{"compound": "stannite Cu2ZnSiTe4", "system": "+3% axial strain in the [110] direction", "method": "optB88-vdW", "theoretical VBM–CBM gap [eV]": 0.1, "measured": "unstrained Cu2ZnSiTe4 (stannite, I-42m): band gap = 1.47 eV (300 K, direct)"}
{"compound": "BeZn5S4Te2", "space_group": "R3", "method": "DFT-HSE06", "theoretical VBM–CBM gap [eV]": 2.2}
{"compound": "ZrCo5", "space_group": "F-43m, No. 216", "system": "-3.6% axial strain in the [111] direction", "method": "PBEsol+DMFT", "theoretical VBM–CBM gap [eV]": 0.0}
{"compound": "BaAu2VSe4", "space_group": "I222, No. 23", "system": "magnetic moments reversed on every other (110) plane", "method": "DFT-PBEsol", "theoretical VBM–CBM gap [eV]": 0.0}
{"compound": "BaSrCeFeO6", "space_group": "F-43m", "method": "WC", "theoretical VBM–CBM gap [eV]": 0.0}
{"compound": "Sr2Pb3O8", "space_group": "C2/m, No. 12", "method": "evGW@r2SCAN", "theoretical VBM–CBM gap [eV]": 2.9}
{"compound": "C4H10N2O4", "space_group": "P212121, No. 19", "system": "(001) plane strained biaxially by -1.5%", "method": "rVV10", "theoretical VBM–CBM gap [eV]": 4.6, "measured": "unstrained C4H10N2O4 (P212121): optical gap = 5.1 eV (single crystal, UV-vis absorbance and diffuse reflectance edge)"}
{"compound": "VCo", "space_group": "Pm-3m, No. 221", "method": "DFT-HSE06", "theoretical VBM–CBM gap [eV]": 0.0}
{"compound": "Tl2ZnF4", "space_group": "I4/mmm", "method": "GW (G₀W₀@HSE06)", "theoretical VBM–CBM gap [eV]": 6.3}
{"compound": "C40H60N2O6", "space_group": "P-1, No. 2", "system": "under 1 GPa", "method": "r2SCAN+D3(BJ)", "theoretical VBM–CBM gap [eV]": 1.4, "measured": "C40H60N2O6 (P-1): optical gap = 1.91 eV (film, optical absorption)"}
{"compound": "Ga3As2Sb", "space_group": "P-3m1", "system": "on the lattice of In3As2Sb", "method": "OFR2", "theoretical VBM–CBM gap [eV]": 0.0}
{"compound": "Ga7AlSe5S3", "space_group": "P3m1, No. 156", "system": "under 2 GPa", "method": "TASK", "theoretical VBM–CBM gap [eV]": 1.9}